Calculated properties

[HSE03] 1T-SnS2, 2D form, 2-layer stack: electron affinity χ = 5.05 eV [measured: SnS2 (P-3m1): electron affinity = 4.16 eV (single crystal, 300 K, slight surface contamination, possible band bending, XPS and IPES)]
[GGA-PBE] NbWTi2O8 (space group Cm, monoclinic), neutral tungsten on the titanium site (site 1 of 2), 36 atoms/cell: electronic DOS in a window of about ±0.4 eV centered on the Fermi energy = 0.268 states/eV per atom
[GGA-PBEsol] hematite (Fe2O3) (remark: doubtful): mean atomic volume = 8.4 A^3/atom [measured: volume = 10.06 Å³/atom (diffraction)]
[GGA-PBE] Y2Sc3AlN6 (space group Pmmm): E_f = -1.56 eV per atom
[HSE06@PBE] InCl (space group Cmcm, orthorhombic), (001) surface plane, 11.2-Å-thick slab: calculated bandgap energy = 2.35 eV
[HSE06@PBE] ordered In0.5Ga0.5Se0.5Te0.5 (space group P3m1, trigonal), 2D form, 4-layer stack (remark: doubtful): electron affinity χ = 4.17 eV
[GGA-PBEsol] Si2CN4 (space group Aea2, orthorhombic), (100) surface plane, 5.5-Å-thick slab: ionization potential = 6.48 eV
[GGA-PBE] KHgSb (space group P-6m2, hexagonal): lattice parameter a = 4.878 angstrom, lattice parameter c = 5.398 angstrom, ρ_calc = 5.396 g/cm3, mean nearest-neighbour distance = 3.178 angstrom, mean interatomic distance between mercury and its 3 nearest neighbouring atoms = 2.816 angstrom
[GFN1-xTB (tight binding)] Ga5P4As (space group Cm): mean atomic volume = 22.8 A^3/atom
[LDA] ZrNiAl (space group P-62m, hexagonal), (10-10) surface plane, 6.0-Å-thick slab (remark: doubtful: it includes the strain energy of another functional's geometry): surface energy σ = 2.56 J m-2
[PET-OMat-S (machine-learned potential)] ordered In0.5Al0.5BP2 (space group R3m, rhombohedral), neutral phosphorus vacancy defect (next to 1 Al and 3 B), 32-atom host supercell, chemical potentials taken from the elemental phases: defect formation enthalpy ΔHf = 3.21 eV
[GGA-PBE] Te (space group Pm-3m, cubic), (001) surface plane, 16.0-Å-thick slab: calculated bandgap energy = 0.00 eV [measured: bulk Te (hexagonal, P3121): band gap = 0.33 eV]